compound; space group; system; method; remark; result; measured
amorphous InGaZnO4 (cooled at 3 K/ps); -; "hydroxyl's O at interstitial H (charge -1; with two electrons trapped on metals)"; HSE06 on r²SCAN geometries; "such values missed their lab check; a learned potential made the glass; some sites may ionize in a larger cell; some sites aren't minima in HSE06; most sites include a lasting rearrangement of the glass; most sites are probably less stable than at charge +1"; "absolute value of C_Q(¹⁷O), averaged over 28 sites 5.58 MHz; min abs(C_Q) of ¹⁷O over 28 sites 3.16 MHz; ¹⁷O C_Q magnitude (max of 28 sites) 7.66 MHz; standard deviation (1σ) of the magnitude of the ¹⁷O quadrupolar coupling constant C_Q over 28 sites 1.13 MHz; mean abs(C_Q) of ¹⁷O bonded to 1 Ga and 1 Zn (3 sites) 6.37 MHz; mean abs(C_Q) of ¹⁷O bonded to 2 In and 1 Zn (3 sites) 4.44 MHz"; -
In-doped wurtzite Ga0.75Sc0.25N with In on 2.08% of cation sites; -; zero stress, one Ga35Sc12InN48 special quasirandom structure (SQS); DFT-PBEsol; not checked against measurements; "cell length a 3.274 angstrom; c-axis length 5.211 angstrom"; -
gas-phase reaction B(iBu)Cl2 → BHCl2 + Me2C=CH2; -; -; CCSD(T)//PBE0-D3(BJ); the same calculation in ωB97M-V missed its lab check; one-step enthalpy of the transition state relative to the reactants at 298 K 143.7 kJ/mol; -
Al-doped rutile TiO2 with 2 Al replacing Ti and 1 O vacancy per 16 formula units; -; (001) film, biaxial strain η = 0%, minimum-energy configuration among those sampled, Cm space group, ideal rutile coordinates with a ≤ b, single domain, strain-clamped, at 0 K; DFT-PBEsol; "the same calculation in r2SCAN+rVV10 missed its lab check; functionals disagree on whether it's polar; seems to include a switch that may be irreversible; the cell is polar, so this may be a frozen ferroelectric's response; r2SCAN+rVV10 missed a lab check of how strain shifts anatase's soft mode; undoped rutile TiO2 comes out much too soft"; "P_ind normal to the film (E = 1 MV/cm, softer sense) 35.93 μC/cm2; energy stored per unit volume at a through-thickness field of 1 MV/cm of the softer polarity 5.12 J/cm³"; -
Pca21 ZrO2(001) capacitor with SrO-terminated SrVO3(001) electrodes under short-circuit boundary conditions; -; 8 cation planes thick, cubic perovskite SrVO3 strained to fit the film, abrupt single-domain model, polarization counted from cubic fluorite, planes counted from the interface that the polarization points away from; r²SCAN+rVV10; "not checked against measurements; the electrode is strained by up to 6.3%"; "out-of-plane polar cation–anion displacement in cation layer 2 0.33 angstrom; out-of-plane polar cation–anion displacement in cation layer 3 0.33 angstrom; out-of-plane polar cation–anion displacement in cation layer 4 0.33 angstrom; out-of-plane polar cation–anion displacement in cation layer 5 0.33 angstrom; out-of-plane polar cation–anion displacement in cation layer 6 0.34 angstrom; out-of-plane polar cation–anion displacement in cation layer 7 0.37 angstrom"; -
zinc-blende SiGe; F-43m; interstitial vanadium (V, which isn't a vacancy), an ordered alloy, in its lowest form at each charge; DFT (r2SCAN); "the spin is unsure; not checked against measurements"; "donor level (+1/0) above Ev 0.56 eV; pressure dependence of the (+1/0) level above EV, d(ET − EV)/dP -33 meV/GPa; pressure dependence of the (+1/0) level depth below EC, d(EC − ET)/dP 16 meV/GPa"; -
a-SiO2 with an OH site density of 4.1 sites/nm²; -; "reaction O-H* + HfCp(NMe2)3 → O-Hf(C5H5)(NMe2)2* + HNMe2 (HfCp(NMe2)3 = (cyclopentadienyl)tris(dimethylamido)hafnium) at a full inhibitor layer of butanoic acid (bound by nPrCOOH + OH* → C4H7O2* + H2O; 3.4 per nm²), supercell area 1.45 nm², p_gas = 10 Pa"; transition-state theory on optB88-vdW//r²SCAN+rVV10; "not checked against measurements; from a constrained structure, not a true saddle; one patch of a glass that a learned potential made; the separated products may be too high; the slab has a lower form; with estimated vibrations"; "log10 of the net turnover frequency in s⁻¹ at 150 °C, neglecting competing reactions -6.0; log10 of the net turnover frequency in s⁻¹ at 250 °C, neglecting competing reactions -5.8; log10 of the net turnover frequency in s⁻¹ at 350 °C, neglecting competing reactions -5.7"; -
amorphous indium gallium zinc oxide with an atomic ratio of In:Ga:Zn = 4:1:1; -; O atom (bonded to 3 In and 1 Ga at 1.89 to 2.40 Å), defect-free, melt-quenched sample 4; r²SCAN with semicore states; "such values missed their lab check; a learned potential made the glass"; ¹⁷O C_Q -1.73 MHz; -
interstitial oxygen just below the silicon-terminated (112) surface of tetragonal WSi2; -; 1.2 O atoms/nm², lowest-energy site 2.15–4.3 Å below the surface; RPBE on rescaled rev-vdW-DF2 geometries; the same calculation in rev-vdW-DF2 missed its lab check on pure metals; "absorption energy (O referenced to gas-phase H2O − H2, negative = exothermic) 3.16 eV; energy relative to adsorbed O 3.84 eV"; -
Ti3Al; P63/mmc; randomly placed Ti vacancies, 6.2 per 100 lattice sites, or 8% of the Ti sites; r²SCAN on PBEsol geometries; -; "approximate percentage of the projected density of states at EF on Ti atoms 99 %; approximate percentage of the projected density of states at EF on Al atoms 1 %"; -
regular Si-O bond near the interface of HfO2/SiO2 on Si0.75Ge0.25(001) strained to Si; -; 0.5 Å into the amorphous SiO2 from interface 1, the upper (001) face of Si0.75Ge0.25 against SiO2, total charge 0, reaction: Si-O + H2O → Si-OH + H-O; DFT (r2SCAN); "one path at one site in one model; the end differs between HSE06 and r2SCAN; only H's modes are counted; not checked against measurements"; "zero-point energy correction to the forward activation energy, with hydrogen -0.135 eV; ΔE_ZPE‡ (forward, D) -0.095 eV; ΔE_ZPE,rev (H) -0.132 eV; ΔZPE‡_rev (D) -0.093 eV; ΔE_ZPE (reaction, H) -0.003 eV; ZPE correction to the reaction energy (D) -0.002 eV"; -
CCCCC(ads) → CCCC(ads) + C(ads) on Si-terminated NiSi2(111); -; -; RPBE//rev-vdW-DF2; the surface itself rearranges; barrier height from the adsorbed reactant to the transition state 1.88 eV; -
dissociation of adsorbed Rh(CH2CHCH2) into adsorbed Rh(CH2CHCH) and H on Rh(111); -; -; optB88-vdW//rev-vdW-DF2; the same calculation in rev-vdW-DF2 missed its lab check; barrier height from the adsorbed reactant to the transition state 0.71 eV; -
hexagonal GaN; -; Fe interstitial, minimum-energy configuration at every charge state; hybrid DFT (HSE06); not checked against measurements; "P_min (q = +2, EF at VBM), lowest principal value of the elastic dipole tensor Pij (P > 0 for expansion) 11.1 eV; P2 (principal elastic dipole components ordered P1 ≤ P2 ≤ P3, positive = expansive), q = +2, EF = E_VBM 17.5 eV; maximum eigenvalue of the elastic dipole tensor Pij for q = +2 and EF = E_VBM (positive = expansive) 19.1 eV"; -
GeNbPt; Pnma; b is the shortest and c the longest lattice vector; DFT (r2SCAN); -; "cell length a 6.521 angstrom; unit cell dimension b 3.907 angstrom; unit cell dimension c 7.550 angstrom"; a = 6.447, b = 3.927, c = 7.502 Å (powder XRD, on the paper's own axes)
initially clean Ru(0001) after adsorption of 11.9 Cl atoms per nm²; -; removal of one surface atom as RuCl3(g), 0.76 nm² slab cell; RPBE//r²SCAN+rVV10; "not checked against measurements; an upper bound"; removal energy at the easiest site found, with any ligands taken from the surface 1.01 eV; -
Al3Sc; Pm-3m; superlattice intrinsic stacking fault on the (111) plane, fault vector 1/3[-1-12], 3% tensile strain normal to the plane, including work against the constant stress; PBEsol on r²SCAN geometries; the same calculation in r2SCAN missed its lab check; fault energy per unit area 249 mJ/m²; -
the gas-phase reaction RuCp2 + SiH(NH2)3 → RuHCp + Si(NH2)3(cyclo[CHCHCHCHCH]); -; "second reactant: a molecular model of a hydride on nitride; surface modeled: silicon nitride"; PW6B95-D3(BJ)//ωB97X-D3(BJ); not checked against measurements; enthalpy of reaction at 298 K 349.8 kJ/mol; -
Ir on Al(110) in pseudomorphic registry; -; 2 atomic layers; r²SCAN+rVV10; "the first layer mixes with or tears the substrate; a form with a torn or sheared substrate is lower"; "work function (WF) 5.17 eV; nearest-neighbor distance from the first layer to substrate Al 2.62 angstrom; abs(μ_spin) per atom (Hirshfeld, top layer) 0.37 Bohr magnetons; surface d-band center vs. EF, top layer -2.25 eV"; -
gas-phase reaction InFCl2 → InCl2 + F; -; -; PBE0-D3(BJ); not checked against measurements; "BDE_298 420.9 kJ/mol; reaction entropy change at 298 K, 1 bar 134 J/(mol K)"; -
Hf(NH2)Cl2 adsorbate on the Hf/N-terminated HfN(100) facet; -; -; rev-vdW-DF2; this method missed its lab check; E_f (vs. Hf(s), HCl(g), NH3(g), H2(g)) -5.83 eV; -
bare Mo(110); -; reaction Ru(C6H6)(chd) → Ru(C6H6)* + chd* (Ru(C6H6)(chd) = (benzene)(1,3-cyclohexadiene)ruthenium), 1.12 nm² cell, gas at 10 Pa; transition-state theory on rev-vdW-DF2//r²SCAN+rVV10; "this method missed its lab check on sticking probabilities; crowded by its periodic images; from a constrained structure, not a true saddle; the adsorbed molecule has a nearly broken bond; the product can fall back, so it assumes a further step that takes 1 s; with estimated vibrations"; "log10 of the net turnover frequency in s⁻¹ at 150 °C, neglecting competing reactions 0.0; log10 of the net turnover frequency in s⁻¹ at 250 °C, neglecting competing reactions 0.3; log10 of the net turnover frequency in s⁻¹ at 350 °C, neglecting competing reactions 0.5; log10 of the net turnover frequency in s⁻¹ at 450 °C, neglecting competing reactions 0.6"; -
amorphous ternary oxide containing indium and zinc in a mole ratio of 1 to 1; -; O atom (bonded to 3 In at 2.02 to 2.27 Å), defect-free, melt-quenched sample 2; HSE06 on r²SCAN geometries; "such values missed their lab check; a learned potential made the glass"; ¹⁷O C_Q 6.36 MHz; -
Ni-terminated δ-Ni2Si(100) with P substituted for one first-layer Ni atom; -; c > a > b cell setting; rev-vdW-DF2; "this method missed its lab check on pure metals; metastable, as the impurity lies lower away from the site"; segregation energy ΔE_seg referenced to a like site 4.4 Å beneath the surface (negative values favour this site) -2.33 eV; -
water-induced Si–Ge bond scission in aqueous Si(GeH3)3-GeH3 (a molecular model of SiGe); -; adduct-free direct route in pure H₂O, 3 explicit waters in addition to the reactants; LC-ωPBE-D3(BJ)/SMD//B3LYP-D4; "this method missed its lab check; the change with temperature is unreliable; rough, as its top isn't a saddle; ωB97M-V's barriers for Ge and SiGe are far above those from measured etch rates"; "log10 of the per-bond transition state theory rate in s⁻¹ at 80 °C in pure H2O -11.3; log10 of the per-bond transition state theory rate in s⁻¹ at 160 °C in pure H2O -8.2"; -
m-HfO2; -; Na atom occupying a Hf lattice site, spin magnetic moments of 1 and 0 μB in charge states -2 and -3, respectively; DD-r²SCAN; "one charge is never the lowest (negative U); such values missed their lab check"; "vertical emission energy for radiative electron capture at charge state -2 3.02 eV; vertical absorption energy for exciting an electron from the defect at charge -3 to the conduction band 5.99 eV"; -
F_O defect in a-In-Ga-O (In/Ga = 2/1); -; O site with Ga–O = 1.81 Å and In–O = 2.14, 2.28 Å before defect formation, EF = E_CBM, chemical potentials from ½F2 and ½O2; DD-PBE0; "a learned potential made the glass; not checked against measurements; one site in one model"; "E_f (q = +1) -1.24 eV; E_f (q = -1) 1.23 eV"; -
amorphous Ga2O3; -; "O atom (bonded to 3 Ga; 2.99 Å from the defect) at interstitial H (charge +1; as a hydroxyl; nearest metals Ga at 2.4 Å, Ga at 2.5 Å, Ga at 2.8 Å, Ga at 3.3 Å and Ga at 3.3 Å)"; HSE06 on r²SCAN geometries; "such values missed their lab check; a learned potential made the glass; includes a lasting rearrangement of the glass"; ¹⁷O C_Q 6.11 MHz; -
GaN (P63mc) with O on 2.08% of the N sites (9.2×10²⁰ cm⁻³); -; periodic array of neutral dopants, at the undoped r2SCAN lattice, no spin-orbit coupling; TASK on r²SCAN geometries; not checked against measurements; "Fermi-surface band velocity as a fraction of the undoped band's, corrected for folding by the dopant superlattice 0.99; fraction of spectral weight remaining in the unfolded band at the Fermi surface (FS) 91 %; O band character at EF 2.8 %; host band weight on the substitution site before doping (at the Fermi surface) 1.3 %"; -
reaction AlCpI2* → AlCpI* + I* on Al-terminated Al3Ta(110); -; -; harmonic transition-state theory on RPBE//rev-vdW-DF2; -; "lg(k_fwd/s⁻¹) at 200 °C 11.6; lg(k_fwd/s⁻¹) at 300 °C 11.8; lg(k_fwd/s⁻¹) at 400 °C 11.9; log10 of the reverse reaction rate per site in s⁻¹ at unit coverages and 300 °C 12.1; log10 of the reactive sticking coefficient at 300 °C 0.0"; -
Co(CO)(NO)⁻ + PH3 channel of dissociative attachment to Co(CO)(NO)(PH3) in the gas phase; -; -; B2GP-PLYP-D3(BJ)//ωB97X-D3(BJ); not checked against measurements; thermochemical threshold at 0 K -0.06 eV; -
diffusion of the O self-interstitial along the (110) twin boundary in monoclinic ZrO2; -; net charge -2 e; DFT-PBEsol; "not checked against measurements; no finite-size charge correction; the two grains differ in potential"; "energy barrier to migration along [001] 0.49 eV; migration energy in the plane, orthogonal to [001] 1.04 eV; lowest-direction migration energy relative to bulk 0.29 eV"; -